At the r2SCAN level, orthorhombic Fe4O5 [Cmcm] shows an elastic stiffness c33 of 286 GPa, an elastic stiffness c44 of 74.1 GPa and an elastic stiffness c66 of 85.5 GPa.
At the r2SCANh level, monoclinic MoF5 [C2/m] shows a cell parameter a of 9.606 Å, a cell length b of 14.257 Å, a unit-cell parameter c of 5.177 Å and a β of 96.08 °. Measurements on MoF5 (C2/m) find a = 9.472, b = 14.12, c = 5.086 Å (single crystal, 100 K, single-crystal XRD, on the paper's own axes).
At the BLYP level, cubic BaTiO3 [Pm-3m] shows a heat of formation of -3.19 eV per atom. In experiments on BaTiO3 (P4mm), the formation enthalpy is -1660 kJ/mol (298 K, Barin's thermochemical tables).
At the r2SCAN+rVV10 level, FeSO4 [Pnma] shows an E_coh of 4.74 eV per atom.
At the revPBE+D3 level, fluorite-type SrCl2 [Fm-3m] (remark: without LO-TO splitting) shows a highest optical phonon frequency at Γ of 183 cm^-1.
At the DD-RSH-CAM with spin-orbit coupling level, monoclinic In3AgK2Se6 [C2/c] (lattice parameters and atomic positions from r2SCAN+rVV10) shows a calculated band gap Eg of 2.69 eV.
At the optB86b-vdW level, wurtzite BeO [P63mc] shows a calculated band gap Eg of 7.62 eV. In the lab, it shows a band gap of 10.6 eV (wurtzite).
According to G₀W₀@r2SCAN, monoclinic SbTeI [C2/m] (lattice parameters and atomic positions from r2SCAN+rVV10) has a calculated Eg^dir of 1.80 eV.